At the PET-MAD-S 1.6 (machine-learned potential) level, HgAl2Te4 [No. 111] shows a cell volume per atom of 32.8 A^3/atom.
According to PBEsol, HfVTi2N4 [No. 65] has a cell volume per atom of 9.6 A^3/atom.
At the r2SCAN level, ZnCd3S2Te2 [No. 42] shows a cell volume per atom of 28.3 A^3/atom.
According to optPBE-vdW, LiNbO2 [No. 194] (+2% axial strain in the [11-20] direction) has a cell volume per atom of 9.9 A^3/atom. As measured, unstrained LiNbO2 (P63/mmc) has a volume of 9.66 Å³/atom (diffraction).
At the r2SCAN+rVV10 level, Mo3Co [No. 65] shows a cell volume per atom of 14.1 A^3/atom.
At the rVV10 level, PtTeCl2 [P-1] shows a cell volume per atom of 24.9 A^3/atom.
According to SCAN+rVV10, TiIrRhIn [I-4m2] (-0.5% biaxial strain in the (001) plane) has a cell volume per atom of 15.2 A^3/atom.
According to vdW-DF2, Ga2Te2Se [No. 8] has a cell volume per atom of 34.2 A^3/atom.